First-principles data

compound  space group  system  theory  theoretical band gap [eV]  observed
orthorhombic FeCoMn  Pnma  +2% uniaxial deformation along [010]  HSE06 hybrid DFT  0.00  -
monoclinic ReSnTeS2Se  Cm  -  HSE06 hybrid DFT  0.00  -
brownmillerite Sr2Fe2O5  Pbcm  +1.6% uniaxial deformation along [010]  SOGGA11  0.00  Sr2Fe2O5 (Ima2): band gap 2.0 eV (film, optical transmission edge)
rhombohedral CrFe5Ni  R3m  -  DFT (PBEsol)  0.00  -
AgAu2Pb  Cmc21  on the lattice of AgAu2Sn  HSE06 hybrid DFT  0.00  -
rhombohedral Na3VSSe3  R3m  constrained to the Ag3VSSe3 lattice  HSE12s  2.63  -
rhombohedral Pb2Cd2S3Te  R3m  -  HSE06 hybrid DFT  1.21  -
monoclinic GaAlAsSb  P2/m  -  HSE06 hybrid DFT  0.00  -
trigonal LiScTe2  P-3m1  -  SCAN+rVV10  0.78  -
tetragonal FePt3Cu2  P4/mmm  -  SOGGA  0.00  -
Ti5CrMn6  Immm  -  vdW-DF-C09  0.00  -
trigonal MoAl5  P321  -  WC  0.00  -
AsSb  Fm-3m  -  r2SCAN+D3(BJ)  0.00  AsSb (R3m): band gap 0 eV (metallic, no gap)
trigonal Hf10In6N  P-31m  -  r2SCAN meta-GGA  0.00  -
tetragonal Sr2Ca2AsBiO  I4mm  biaxial ε∥ = +1.5%, (110) plane  GLLB-SC  2.27  -
monoclinic C8H10  P21/c  at 1 GPa  revTPSS  4.36  -
indium(II) telluride (InTe)  -  sheet  HSE06@PBE  2.07  -
cubic Sr2ScAuO6  Fm-3m  -  QSGW  4.28  -
triclinic Pb4Cd2O4BrCl3  P1  biaxial ε∥ = -0.75%, (010) plane  HSE06 hybrid DFT  3.29  -
VSn2S4Se2  C2/m  on the lattice of TaSn2S4Se2  HSE06 hybrid DFT  0.00  -
tetragonal RhPt8  I4/mmm  -  HSEsol  0.00  -
monoclinic C5Cl3MnO5Sn  P21/c  biaxial ε∥ = -1%, (001) plane  rVV10  3.08  -
trigonal Cd5ZnSSe5  P3m1  biaxial ε∥ = -3%, (0001) plane  PBE0-1/3  2.69  -
tetragonal BeZnO2  I-42d  -  BEEF-vdW  2.79  -